ScNbMnFe in P4_2/mmc, no. 131, under biaxial strain of +4.5% in the (001) plane / PBEsol / average volume per atom 15.0 Å³ per atom
Zn8Sn in I4/mmm, no. 139 / optB88-vdW (remark: doubtful: it includes the strain energy of another functional's geometry) / ΔE_f 0.09 eV atom⁻¹
HfNbVTe6 in P3m1, no. 156 / HSE06 / largest local magnetic moment (spin contribution) 1.919 μ_B
BaRuO4 in I4_1/amd, no. 141 / HSE06 / computed bandgap energy 2.42 eV
Y3Ru2Zn4 in C2/m, no. 12 / HSE06 / average volume per atom 19.6 Å³ per atom
BC2V6 in R-3, no. 148, (0001)-plane biaxial strain: +1%, cell clamped out of plane / PBEsol / computed bandgap energy 0.00 eV
TaVS2Se2 in R3m, no. 160, using the TaMoS2Se2 cell parameters / r2SCAN+D3(BJ) / computed bandgap energy 0.00 eV
YVNO in P4/mmm, no. 123 / PET-OMat-S (machine-learned potential) / average volume per atom 12.9 Å³ per atom
Mg2CdZnTe4 in I-42m, no. 121, under biaxial strain of -1% in the (001) plane / M08-SO / computed E_g (direct) 3.659 eV
C9H3BCl4F2N2 in P-1, no. 2, pressure: 1.5 GPa / PET-OMAD-S+D3(BJ) (machine-learned potential) / average volume per atom 12.0 Å³ per atom; vs experiment: C9H3BCl4F2N2 (P-1) at ambient pressure: volume = 13.74 Å³/atom (90 K, diffraction)
MnZn2InN in P4/mmm / MACE-MPA-0 (machine-learned potential) / bulk modulus K 87 GPa
B6P3BiSb2 in P3m1, no. 156 / LAK / average volume per atom 15.7 Å³ per atom